crystal & space group & functional & cell volume per atom [Å³ per atom] & experiment \\
\hline
Nb$_5$Si$_2$ & C2/m, No. 12 & DFT-r2SCAN & 17 & - \\
ScGa$_3$O$_6$ & P2/m, No. 10 & DFT-r2SCAN & 11 & - \\
BeSi$_2$Sb$_2$ & Cmc2$_1$, No. 36 & r²SCAN+rVV10 & 23 & - \\
BaAgAs & P6$_3$/mmc, No. 194 & r²SCAN+rVV10 & 27 & volume = 27.32 Å³/atom (diffraction) \\
Sc7Ni3P3S5 & Pm & DFT-r2SCAN & 17 & - \\
Cu$_2$Hg$_2$O$_5$ & P$\bar{1}$, No. 2 & r²SCAN+rVV10 & 12 & - \\
orthorhombic CaMoO$_3$ & - & r²SCAN+rVV10 & 12 & volume = 11.84 Å³/atom (diffraction) \\
α-arsenic telluride & C2/m, No. 12 & DFT-HSE06 & 30 & volume = 28.45 Å³/atom (diffraction) \\